crystal & symmetry & functional & remark & result & measured \\
\hline
Ba2Mn3As3F & P4/nmm & r2SCAN+rVV10 & - & largest atomic moment 3.95 μB; magnetisation 0.00 T & - \\
K$_{2}$RuTaO$_{6}$ & P4/mmm, no. 123 & DFT (r2SCAN) & - & largest atomic moment 1.28 μB; magnetisation 0.00 T; lead of parallel spins over the best other order -278 meV per magnetic atom & - \\
ThMnAl$_{2}$ & Cmcm, no. 63 & DFT (r2SCAN) & - & largest atomic moment 3.78 μB; magnetisation 0.00 T; size of the spin polarisation at Fermi level 0.0 %; lead of parallel spins over the best other order -123 meV per magnetic atom & - \\
NaMnSbO$_{4}$ & P4/nmm, no. 129 & r2SCAN+U & - & largest atomic moment 4.14 μB; magnetisation 0.00 T; lead of parallel spins over the best other order -101 meV per magnetic atom & - \\
ferrous chloride & Pnnm, no. 58 & r2SCAN+U+rVV10 & - & largest atomic moment 3.59 μB; magnetisation 0.00 T; lead of parallel spins over the best other order -33 meV per magnetic atom & FeCl2 (R-3m): ordered moment = 4.5 μB (for Fe, neutron diffraction); FeCl2 (phase not stated): saturation magnetisation = 0.758 T (single crystal, along c, 1.3 K, field-induced saturation of a metamagnet) \\
NiTc2O8 & P-3 & DFT (r2SCAN) & the magnetic order is undecided & largest atomic moment 1.62 μB; magnetisation 0.14 T; lead of parallel spins over the best other order 0.0 meV per magnetic atom & - \\
o-MoRuP & - & DFT (r2SCAN) & - & largest atomic moment 0.49 μB; magnetisation 0.00 T; size of the spin polarisation at Fermi level 0.0 %; lead of parallel spins over the best other order -8 meV per magnetic atom & - \\
Gd$_{3}$Os & Pnma, no. 62 & DFT (r2SCAN) & - & largest atomic moment 7.17 μB; size of the spin polarisation at Fermi level 0.0 % & - \\
technetium trichloride & C2/m, no. 12 & r2SCAN+rVV10 & the magnetic order is undecided & largest atomic moment 0.71 μB; magnetisation 0.00 T; lead of parallel spins over the best other order -1 meV per magnetic atom & - \\
CmPt & Cmcm, no. 63 & DFT (r2SCAN) & - & largest atomic moment 6.80 μB; magnetisation 0.00 T; size of the spin polarisation at Fermi level 0.0 %; lead of parallel spins over the best other order -10 meV per magnetic atom & - \\
Tc2MnSn & Fm-3m & DFT (r2SCAN) & - & largest atomic moment 3.38 μB; magnetisation 0.24 T; size of the spin polarisation at Fermi level 79 %; lead of parallel spins over the best other order 6 meV per magnetic atom & - \\
BaMn2Si2 & I4/mmm & r2SCAN+rVV10 & - & largest atomic moment 3.80 μB; magnetisation 0.00 T; size of the spin polarisation at Fermi level 0.0 %; lead of parallel spins over the best other order -176.2 meV per magnetic atom & - \\
manganese selenite & Pnma, no. 62 & r2SCAN+U+rVV10 & - & largest atomic moment 4.25 μB; magnetisation 0.00 T; lead of parallel spins over the best other order -16 meV per magnetic atom & ordered moment = 4.64 μB (perovskite, for Mn, 2.6 K, neutron powder diffraction) \\
GdReO$_{4}$Br$_{2}$ & I-4m2, no. 119 & r2SCAN+rVV10 & - & largest atomic moment 6.90 μB; magnetisation 0.00 T; lead of parallel spins over the best other order -1 meV per magnetic atom & - \\
Fe$_{7}$NiRh & P1, no. 1 & DFT (r2SCAN) & - & largest atomic moment 2.95 μB; magnetisation 2.30 T; size of the spin polarisation at Fermi level 45 %; lead of parallel spins over the best other order 111 meV per magnetic atom & - \\
EuH$_{2}$P$_{2}$O$_{5}$ & Amm2, no. 38 & r2SCAN+rVV10 & the magnetic order is undecided & largest atomic moment 6.77 μB; magnetisation 0.61 T; lead of parallel spins over the best other order 0.0 meV per magnetic atom & - \\
EuNiIn2 & Cmcm & DFT-PBE & - & largest atomic moment 6.71 μB; magnetisation 0.90 T; size of the spin polarisation at Fermi level 46 %; lead of parallel spins over the best other order 7 meV per magnetic atom & - \\
NiNbF$_{6}$ & P-1, no. 2 & r2SCAN+U & - & largest atomic moment 1.73 μB; magnetisation 0.00 T & - \\
Mn$_{4}$Pt$_{9}$Au$_{3}$ & Pm-3m, no. 221 & DFT (r2SCAN) & - & largest atomic moment 4.11 μB; magnetisation 0.85 T; size of the spin polarisation at Fermi level 7 %; lead of parallel spins over the best other order 27 meV per magnetic atom & - \\
Mo(OH)$_{3}$ & P-1, no. 2 & r2SCAN+rVV10 & - & largest atomic moment 1.10 μB; magnetisation 0.00 T; lead of parallel spins over the best other order -116 meV per magnetic atom & - \\
rubidium sesquioxide & Fdd2, no. 43 & DFT (r2SCAN) & - & largest atomic moment 0.24 μB; magnetisation 0.00 T; size of the spin polarisation at Fermi level 0.0 %; lead of parallel spins over the best other order -5 meV per magnetic atom & - \\
Ba$_{2}$MnF$_{6}$ & I4/mmm, no. 139 & hybrid DFT (HSE06) & - & largest atomic moment 4.19 μB; magnetisation 0.00 T; lead of parallel spins over the best other order -27 meV per magnetic atom & - \\
V7Al3 & I4/m & DFT (r2SCAN) & - & largest atomic moment 1.88 μB; magnetisation 0.00 T; size of the spin polarisation at Fermi level 0.0 % & - \\
titanium trichloride & Cmmm, no. 65 & r2SCAN+U+rVV10 & - & largest atomic moment 0.83 μB; magnetisation 0.00 T; lead of parallel spins over the best other order -24 meV per magnetic atom & - \\
LiCrSe$_{2}$ & Pnnm, no. 58 & DFT (r2SCAN) & the magnetic order is undecided & largest atomic moment 2.94 μB; magnetisation 0.49 T; size of the spin polarisation at Fermi level 97 %; lead of parallel spins over the best other order 0.0 meV per magnetic atom & - \\
FePS$_{4}$ & P-42m, no. 111 & r2SCAN+rVV10 & - & largest atomic moment 3.50 μB; magnetisation 0.00 T; lead of parallel spins over the best other order -89 meV per magnetic atom & - \\
Zr$_{6}$VSiC$_{2}$ & Fm-3m, no. 225 & DFT-PBE & - & largest atomic moment 2.36 μB; magnetisation 0.18 T; size of the spin polarisation at Fermi level 43 %; lead of parallel spins over the best other order 21 meV per magnetic atom & - \\
MnIrSi & Pnma & DFT (r2SCAN) & - & largest atomic moment 3.86 μB; magnetisation 0.00 T; size of the spin polarisation at Fermi level 0.0 %; lead of parallel spins over the best other order -25 meV per magnetic atom & ordered moment = 3.8 μB (for Mn, non-collinear cycloidal magnetic structure, neutron scattering) \\
KTl$_{2}$MoF$_{6}$ & Fm-3m, no. 225 & DFT (r2SCAN) & the magnetic order is undecided & largest atomic moment 1.69 μB; magnetisation 0.19 T; lead of parallel spins over the best other order 0.0 meV per magnetic atom & - \\
RbFeTi$_{3}$O$_{8}$ & Cm, no. 8 & r2SCAN+U & - & largest atomic moment 3.97 μB; magnetisation 0.00 T; lead of parallel spins over the best other order -3 meV per magnetic atom & - \\
Li$_{2}$SrEuF$_{6}$ & Fm-3m, no. 225 & DFT (r2SCAN) & - & largest atomic moment 6.86 μB; magnetisation 0.73 T; lead of parallel spins over the best other order 2 meV per magnetic atom & - \\
Na$_{4}$FeO$_{2}$F$_{3}$ & P-3m1, no. 164 & r2SCAN+U & - & largest atomic moment 4.04 μB; magnetisation 0.52 T & - \\